PBEsol gives beta-tridymite silica an a-axis lattice constant of 5.259 Å, a c-axis lattice parameter of 8.583 Å, a theoretical density of 1.941 g cm⁻³, a mean NN distance of 1.610 Å and a mean interatomic distance between silicon and its 4 nearest neighbouring atoms of 1.610 Å. In the lab, it shows a = 5.03, c = 8.22 Å (high tridymite, above 200 C) and a density of 2.2 g/cm³ (high tridymite, high-temperature form). PBE gives vanadium incorporated on the gallium sublattice in alpha-gallium fluoride (substituted fraction x = 1/8) an a-axis lattice constant of 5.111 Å, a c-axis lattice parameter of 13.41 Å, a mean distance between the dopant and its 6 nearest neighbours of 1.959 Å and a ΔV/V (per-atom volumes) of 0.817 %. PBEsol predicts that silver incorporated on the zinc sublattice in cubic Mg3ZnS4 [Pm-3m] (substituted fraction x = 1/4) has an a-axis lattice constant of 5.151 Å, a mean distance between the dopant and its 6 nearest neighbours of 2.666 Å and a ΔV/V (per-atom volumes) of 0.671 %. r²SCAN predicts that copper incorporated on the silver sublattice (next to 12 Ag) in tetragonal Ag3Al4 [I4/mmm] (substituted fraction x = 1/15) has an a-axis lattice constant of 2.850 Å, a c-axis lattice parameter of 28.07 Å, a mean distance between the dopant and its 12 nearest neighbours of 2.858 Å and a ΔV/V (per-atom volumes) of -0.993 %. r²SCAN gives boron incorporated on the nitrogen sublattice (site 1 of 3) in hexagonal Hf5ZrN6 [P-6m2] (5.56% B substitution) an a-axis lattice constant of 3.156 Å, a c-axis lattice parameter of 16.32 Å, a mean distance between the dopant and its 6 nearest neighbours of 2.289 Å and a ΔV/V (per-atom volumes) of 1.111 %. PBEsol gives arsenic incorporated on the silicon sublattice (next to 2 Nb, 6 Si and 4 Ta) in orthorhombic NbTaSi2 [Pmm2] (12.5% As substitution) an a-axis lattice constant of 3.232 Å, a lattice parameter b of 3.894 Å, a c-axis lattice parameter of 5.030 Å, a mean distance between the dopant and its 12 nearest neighbours of 2.881 Å and a ΔV/V (per-atom volumes) of 1.246 %. PBEsol predicts that tetragonal MgCdF4 [P4/mmm] has an a-axis lattice constant of 3.636 Å and a c-axis lattice parameter of 5.243 Å. PBEsol gives a (100) slab of BaMgGe (ca. 12 Å thick) an a-axis lattice constant of 4.633 Å, a lattice parameter b of 7.812 Å, a mean NN distance of 2.959 Å and a geometric thickness (center to center of the outermost atoms) of 9.432 Å. PBE gives MgIn [P4/mmm] an a-axis lattice constant of 3.259 Å, a c-axis lattice parameter of 4.432 Å, a theoretical density of 4.909 g cm⁻³, a mean NN distance of 3.197 Å and a closest atom–atom distance of 3.197 Å. In experiments on it, a = 3.24, c = 4.38 Å (L1_0 (AuCu type)). PBEsol predicts that vanadium incorporated on the titanium sublattice in orthorhombic TiNiSi2 [Pmmm] (substituted fraction x = 1/8) has an a-axis lattice constant of 3.476 Å, a lattice parameter b of 3.754 Å, a c-axis lattice parameter of 3.781 Å, a mean distance between the dopant and its 12 nearest neighbours of 2.568 Å and a ΔV/V (per-atom volumes) of -0.770 %. r2SCAN+D3(BJ) predicts that arsenic incorporated on the sulfur sublattice in trigonal Zr3S2Se4 [P-3m1] (substituted fraction x = 1/8) has an a-axis lattice constant of 3.753 Å, a c-axis lattice parameter of 18.07 Å, a mean distance between the dopant and its 3 nearest neighbours of 2.658 Å and a ΔV/V (per-atom volumes) of -0.509 %. PBEsol predicts that orthorhombic MnWSi2 [Amm2] has an a-axis lattice constant of 3.971 Å, a lattice parameter b of 3.012 Å, a c-axis lattice parameter of 8.662 Å, a theoretical density of 9.454 g cm⁻³, a mean NN distance of 2.391 Å and a closest atom–atom distance of 2.360 Å. PBE+D3(BJ) predicts that Se substituting for S (next to 3 Re) in SnReS4 [P-6m2] (1 in 16) has an a-axis lattice constant of 3.423 Å, a c-axis lattice parameter of 11.70 Å, a mean distance between the dopant and its 3 nearest neighbours of 2.578 Å and a ΔV/V (per-atom volumes) of 0.813 %. PBEsol predicts that orthorhombic IrCuAl2 [Cmme] (with +1.2% equibiaxial strain parallel to (010) in the ordered crystal's frame) has an a-axis lattice constant of 5.127 Å, a lattice parameter b of 7.990 Å and a c-axis lattice parameter of 5.263 Å. Experiment gives IrCuAl2 (Cmme) a = 5.065 Å (X-ray powder diffraction, on the paper's own axes). PBE gives trigonal SnGe4C [P3m1] an a-axis lattice constant of 3.922 Å, a c-axis lattice parameter of 9.859 Å, a theoretical density of 5.327 g cm⁻³, a mean NN distance of 2.305 Å and a closest atom–atom distance of 2.011 Å. PBEsol gives RuCu2Al6 [Cmmm] an a-axis lattice constant of 5.753 Å, a lattice parameter b of 17.46 Å and a c-axis lattice parameter of 5.791 Å. PBE gives platinum incorporated on the copper sublattice in tetragonal MgCuAs [P4/nmm] (substituted fraction x = 1/8) an a-axis lattice constant of 4.031 Å, a c-axis lattice parameter of 6.308 Å, a mean distance between the dopant and its 12 nearest neighbours of 2.776 Å and a ΔV/V (per-atom volumes) of 0.884 %. PBE predicts that Rb2PtC2 [P-3m1] has an a-axis lattice constant of 5.467 Å and a c-axis lattice parameter of 5.247 Å. When Rb2PtC2 (P-3m1) is measured, a = 5.369, c = 5.224 Å (diffraction). PBE gives magnesium incorporated on the sodium sublattice (site 1 of 3) in orthorhombic Na4Cl3Br [Immm] (12.5% Mg-doped, under -0.75% (100) epitaxial strain) an a-axis lattice constant of 5.738 Å, a lattice parameter b of 5.911 Å, a c-axis lattice parameter of 11.45 Å, a mean distance between the dopant and its 6 nearest neighbours of 2.828 Å and a ΔV/V (per-atom volumes) of 1.324 %. PBEsol gives oxygen incorporated on the nitrogen sublattice in cubic germanium nitride [I-43d] (substituted fraction x = 1/16) an a-axis lattice constant of 6.848 Å, a mean distance between the dopant and its 3 nearest neighbours of 1.932 Å and a ΔV/V (per-atom volumes) of 1.780 %. r²SCAN predicts that monoclinic Cd3S2Te [C2/m] has an a-axis lattice constant of 17.56 Å, a lattice parameter b of 3.991 Å, a c-axis lattice parameter of 8.105 Å, a theoretical density of 6.344 g cm⁻³, a mean NN distance of 2.715 Å and a conventional-cell β of 102.9 deg. r²SCAN predicts that germanium incorporated on the carbon sublattice in rhombohedral HfZrC2 [R-3m] (substituted fraction x = 1/32) has an a-axis lattice constant of 3.324 Å, a c-axis lattice parameter of 16.29 Å, a mean distance between the dopant and its 6 nearest neighbours of 2.500 Å and a ΔV/V (per-atom volumes) of 1.682 %. PBE gives Ga substituting for Be in Be4TeO7 [F-43m] (1 in 16) an a-axis lattice constant of 7.755 Å, a mean distance between the dopant and its 4 nearest neighbours of 1.821 Å and a ΔV/V (per-atom volumes) of 3.790 %. PBE+D3(BJ) predicts that monoclinic NbWS2Se2 [Pm] has an a-axis lattice constant of 5.679 Å, a lattice parameter b of 3.282 Å, a c-axis lattice parameter of 12.42 Å and a conventional-cell β of 90.00 deg. rev-vdW-DF2 gives arsenic incorporated on the selenium sublattice (site 1 of 3) in trigonal Ti2ZrS3Se3 [P3m1] (16.7% As substitution) an a-axis lattice constant of 3.518 Å, a mean distance between the dopant and its 3 nearest neighbours of 2.672 Å and a ΔV/V (per-atom volumes) of -1.518 %. PBE predicts that selenium incorporated on the arsenic sublattice (next to 3 Al and 1 In) in orthorhombic InAl2As3 [Imm2] (6.67% Se substitution) (remark: doubtful: the k-mesh, or the interpolation on it, may be too coarse) has an a-axis lattice constant of 4.145 Å, a lattice parameter b of 12.52 Å, a c-axis lattice parameter of 5.889 Å and a ΔV/V (per-atom volumes) of 0.681 %. PBE predicts that a (100) slab of nickel monosilicide (ca. 8 Å thick) has an a-axis lattice constant of 3.335 Å, a lattice parameter b of 5.640 Å, a mean NN distance of 2.284 Å and a geometric thickness (center to center of the outermost atoms) of 6.856 Å. PBEsol gives orthorhombic PtCo3Si4 [Amm2] an a-axis lattice constant of 3.434 Å, a lattice parameter b of 5.650 Å and a c-axis lattice parameter of 9.689 Å. PBEsol predicts that Cd substituting for Al in AlN [Cmc21] (under +3% of biaxial strain in the (10-10) plane, 6.25% Cd) has an a-axis lattice constant of 3.207 Å, a lattice parameter b of 5.350 Å, a c-axis lattice parameter of 5.133 Å, a mean distance between the dopant and its 4 nearest neighbours of 2.187 Å and a ΔV/V (per-atom volumes) of 1.040 %. PBE gives orthorhombic ZrAlB4 [Pmmm] (+1% biaxial strain in the (001) plane ({10-10} of the parent hexagonal lattice)) an a-axis lattice constant of 3.143 Å, a lattice parameter b of 3.458 Å and a c-axis lattice parameter of 5.299 Å. PBEsol gives orthorhombic SnSi3Ge4 [Amm2] an a-axis lattice constant of 4.019 Å, a lattice parameter b of 8.067 Å and a c-axis lattice parameter of 11.38 Å. LDA gives phosphorus incorporated on the carbon sublattice (next to 4 V and 2 Zr) in tetragonal ZrVC2 [P4/mmm] (substituted fraction x = 1/16) an a-axis lattice constant of 3.147 Å, a c-axis lattice parameter of 4.411 Å, a mean distance between the dopant and its 6 nearest neighbours of 2.394 Å and a ΔV/V (per-atom volumes) of 2.959 %.